Simulation summary

| Crystal | Symmetry | Case | Functional | V/N [A^3/atom] | lab value |
|---|---|---|---|---|---|
| CdZnTe2 | P3m1 | -3% uniaxial strain along [11-20] | rev-vdW-DF2 | 32.4 | - |
| rhombohedral PbSi4C3Ge2 | R3m | - | rev-vdW-DF2 | 15.3 | - |
| lanarkite (Pb2SO5) | - | - | DFT (PBEsol) | 15.5 | volume = 15.39 Å³/atom (diffraction) |
| monoclinic Li5Co2Mn5O12 | C2 | - | PBE+U | 9.5 | - |
| InAlO3 | Pm-3m | - | r2SCAN meta-GGA | 9.9 | - |
| tetragonal ZrO2 | - | -1.5% uniaxial strain along [110] | DFT (PBEsol) | 11.0 | unstrained ZrO2 (P42/nmc): volume = 11.16 Å³/atom (diffraction) |
| monoclinic K3MnGe2O7 | C2/c | - | PBE+U | 17.9 | - |
| trigonal PbSnGe2 | P3m1 | - | PET-OMat-S (machine-learned potential) | 31.7 | - |
| WAsBr | P-6m2 | at 4 GPa | rev-vdW-DF2 | 18.7 | - |
| trigonal GeBi2Sb2Te7 | P3m1 | -1.5% biaxial strain in the (0001) plane | DFT-LDA | 29.8 | - |
| trigonal Sn2GeSe3 | P-3m1 | -1.5% biaxial strain in the (0001) plane | DFT (PBE) | 25.7 | - |
| tetragonal BaNi2As2 | I4/mmm | +2.25% biaxial strain in the (001) plane | DFT-LDA | 18.9 | - |
| monoclinic In2GaAl3N6 | Cm | +2.4% uniaxial strain along [100] | DFT (PBEsol) | 12.3 | - |
| trigonal Co2Pd | P-3m1 | - | MEAM (force field) | 12.5 | - |
| Ti3SSe5 | P3m1 | - | PBE+D3(BJ) | 20.0 | - |
| AuAg3In2 | P-6m2 | - | PET-OMAD-S (machine-learned potential) | 18.6 | - |